First-principles data

1. Te (space group P41): r2SCAN+D3(BJ) calculated band-gap energy 0.44 eV [measured: Te (P3221): band gap = 0.33 eV]
2. zirconium germanate (space group I4₁/a, tetragonal): HSE calculated band-gap energy 5.77 eV
3. Bi2 Ni1 Pd8 Pt1 (space group C2/m, monoclinic), at 1.5 GPa: vdW-DF3-opt2 calculated band-gap energy 0.00 eV
4. Ca6 Hf1 S6 Se2 (space group Fm3̄m, cubic): HISS+SOC calculated band-gap energy 3.63 eV
5. Pb3 Se5 Zn2 (space group R3m, rhombohedral), -1% biaxial strain in the (0001) plane: DD-RSH-CAM calculated band-gap energy 1.26 eV
6. magnesium boron nitride (space group P4/mmm, tetragonal), +2% biaxial strain in the (001) plane: HSE calculated band-gap energy 1.04 eV
7. MoSi2-type Zr₂Pd, +4.5% shear strain between [110] and [001]: GGA-PBEsol calculated band-gap energy 0.00 eV
8. C3 Ge1 Si2 (space group Cm, monoclinic), -1% biaxial strain in the (001) plane: HSE03 calculated band-gap energy 0.72 eV